First-principles data

PBEsol predicts that MgZn2S3 (No. 9) (under +5.4% shear between [001] and [010]) has an average electron effective mass of 0.19 m_e.
LDA gives Ag (Im-3m) a theoretical VBM–CBM gap of 0.0 eV. As measured, Ag (phase not stated) has a band gap of 0 eV (a metal, no gap).
PBE gives CsTlCl3 (No. 225) (uniaxial [111] strain of -1%) a directionally averaged hole effective mass (harmonic mean) of 0.649 m_e, an energy relative to the unstrained structure of 0.090 meV atom⁻¹ and a σ_uniaxial (tensile > 0) of -0.084 GPa.
MACE-MPA-0 (machine-learned potential) predicts that BaCrSb2 (No. 139) (uniaxial [100] strain of +2.4%) has an energy relative to the unstrained structure of 2.648 meV atom⁻¹ and a σ_uniaxial (tensile > 0) of 1.135 GPa.
rev-vdW-DF2 predicts that Zn4ZrBi2As2 (No. 123) has an average DOS within approximately ±0.2 eV of the Fermi level of 0.406 states/eV per atom.
PBE predicts that RbGaCuAs2 (No. 115) (remark: doubtful) has an average DOS within approximately ±0.2 eV of the Fermi level of 0.204 states/eV per atom.
PBEsol gives Co2Cu (No. 139) (remark: doubtful: it includes the strain energy of another functional's geometry) a formation energy per atom of 0.1 eV per atom.
LDA predicts that KBiZr2O6 (No. 225) has a cell volume per atom of 14 Å^3/atom.
PBE predicts that AlLuTa2O8 (No. 3) has an average electron effective mass of 2.60 m_e.
PBE predicts that MgS (No. 186) has a mass per unit volume of 2.025 g cm⁻³, a ⟨dNN⟩ of 2.466 Å, a lattice parameter a of 4.036 Å, a c-axis lattice parameter of 19.66 Å and a ⟨dNN⟩ (Mg site, 4-fold coordination) of 2.467 Å. As measured, MgS (cubic, Fm-3m) has a density of 2.68 g/cm³ (theoretical density).
PBEsol gives ordered Mg0.25Zn0.75O (No. 6) a directionally averaged hole effective mass (harmonic mean) of 0.623 m_e.
PBEsol predicts that LaCrGe3 (No. 194) ((0001)-plane biaxial strain: -3%) has a theoretical VBM–CBM gap of 0.0 eV. Experimentally, unstrained LaCrGe3 (hexagonal, P63/mmc) has a band gap of 0 eV (metallic, no gap).
MACE-MPA-0 (machine-learned potential) gives Cd2Zn6S5Se3 (P3m1) (+1% biaxial strain in the (11-20) plane) a cell volume per atom of 23 Å^3/atom.
HSE06 predicts that CdZnSeTe (No. 156) ((10-10)-plane biaxial strain: +3%) (remark: doubtful: it includes the strain energy of another functional's geometry) has an energy relative to the unstrained structure of 18.50 meV atom⁻¹.
GLLB-SC predicts that ordered Mg0.5Zn0.5O (No. 115) ((001) plane strained biaxially by +2.4%, remaining dimensions unchanged) has a theoretical VBM–CBM gap of 4.0 eV. In the lab, Mg0.5Zn0.5O (alloy, P63mc) shows a band gap of 4.5 eV (film).
PBEsol gives W3Mo2 (Fmmm) (-2% biaxial strain in the (001) plane) a cell volume per atom of 15 Å^3/atom.
PBEsol predicts that Ti2CoCu (No. 123) has a total magnetic moment per atom of 0.1 μ_B/atom.
PET-OMat-S (machine-learned potential) predicts that SnVN2 (No. 166) has an elastic stiffness constant C11 of 317.7 GPa, an elastic stiffness constant C12 of 95.14 GPa, an elastic stiffness constant C13 of 43.69 GPa, an elastic stiffness constant C33 of 217.6 GPa and an elastic stiffness constant C44 of -39.96 GPa.
PBEsol predicts that CdTiPAs (No. 160) ((0001)-plane biaxial strain: -1%) has a cell volume per atom of 24 Å^3/atom.
PBE predicts that cubic WC has a cell volume per atom of 10 Å^3/atom. Experimentally, WC (P-6m2) has a volume of 10.38 Å³/atom (300 K, diffraction).
WC predicts that vacancy-ordered double perovskite Cs2SnCl6 ((001)-plane biaxial strain: +2.4%) (remark: doubtful) has a directionally averaged hole effective mass (harmonic mean) of 1.936 m_e.
PBEsol predicts that TaHf2WO8 (Cmm2) has a mass per unit volume of 9.824 g cm⁻³, a ⟨dNN⟩ of 2.020 Å, a lattice parameter a of 6.826 Å, a unit-cell edge length b of 6.877 Å, a c-axis lattice parameter of 6.119 Å and a ⟨dNN⟩ (Hf site, 6-fold coordination) of 2.102 Å.
PBE+D3 predicts that PbCd4S4Se (No. 119) ((100)-plane biaxial strain: +1.5%) has a directionally averaged hole effective mass (harmonic mean) of 1.488 m_e.
HSE06 gives h-BN (P63/mmc) (+2% uniaxial strain along [0001]) a theoretical minimum direct band gap of 4.946 eV. As measured, BN (hexagonal (layered), P63/mmc) has a smallest direct gap of 6.42 eV (film, 300 K, photocurrent excitation spectroscopy).